DFT results

HgN₂ in C2/m
functional: PBEsol
remark: without LO-TO splitting
highest-frequency Γ mode without LO–TO splitting: 2342 1/cm

Cu4As in I4/m
functional: HSE12
remark: without LO-TO splitting
highest-frequency Γ mode without LO–TO splitting: 192 1/cm

FePtNi10 in C2/m, -2.4% uniaxial strain along [010], other dimensions held
functional: r2SCAN
remark: without LO-TO splitting
highest-frequency Γ mode without LO–TO splitting: 306 1/cm

Hg₃CdS₄ in P-43m, on the lattice of MgHg3S4
functional: HSE06
remark: without LO-TO splitting
highest-frequency Γ mode without LO–TO splitting: 294 1/cm

InP, -2.25% biaxial strain in the (110) plane
functional: PBEsol
remark: without LO-TO splitting
highest-frequency Γ mode without LO–TO splitting: 309 1/cm
measured: unstrained InP (zinc blende, F-43m): highest zone-centre phonon 305 cm⁻¹ (single crystal, 300 K, Raman scattering)

ZrHf₂N in Cmmm
functional: HSE06
remark: without LO-TO splitting
highest-frequency Γ mode without LO–TO splitting: 633 1/cm

arsenopyrite-type IrN₂
functional: LDA
remark: without LO-TO splitting
highest-frequency Γ mode without LO–TO splitting: 912 1/cm

Zn₄MgSeTe₄ in Imm2, +1.2% uniaxial strain along [001]
functional: PBEsol
remark: without LO-TO splitting
highest-frequency Γ mode without LO–TO splitting: 301 1/cm

T′-phase CuLa₂O₄, +3% biaxial strain in the (110) plane, other dimensions held
functional: HSE06
remark: without LO-TO splitting
highest-frequency Γ mode without LO–TO splitting: 477 1/cm
measured: unstrained CuLa2O4 (Cmce): highest zone-centre phonon 684 cm⁻¹ (10 K, infrared reflectance with Kramers-Kronig analysis)

Rh₆NbHf in P4/mmm
functional: PET-OMat-S (machine-learned potential)
remark: without LO-TO splitting
highest-frequency Γ mode without LO–TO splitting: 216 1/cm

ScB₃N₄ in Pm
functional: HSE06
remark: without LO-TO splitting
highest-frequency Γ mode without LO–TO splitting: 1224 1/cm

beta-Si₃N₄, +3.38% shear strain between [0001] and [1-100]
functional: PBEsol
remark: without LO-TO splitting
highest-frequency Γ mode without LO–TO splitting: 1040 1/cm
measured: unstrained Si3N4 (P63/m): highest zone-centre phonon 1047 cm⁻¹ (Raman)

Cu₃Fe₃Sb₂As in P-6
functional: PET-OMat-S (machine-learned potential)
remark: not the ground state; without LO-TO splitting
highest-frequency Γ mode without LO–TO splitting: 242 1/cm

SrMgZn2 in R-3m
functional: MACE-MPA-0 (machine-learned potential)
remark: without LO-TO splitting
highest-frequency Γ mode without LO–TO splitting: 241 1/cm

Cs2ScGaTe4 in C2
functional: r2SCAN
remark: without LO-TO splitting
highest-frequency Γ mode without LO–TO splitting: 275 1/cm

AlGa₄P₄As in Imm2
functional: GFN1-xTB (tight binding)
remark: without LO-TO splitting
highest-frequency Γ mode without LO–TO splitting: 389 1/cm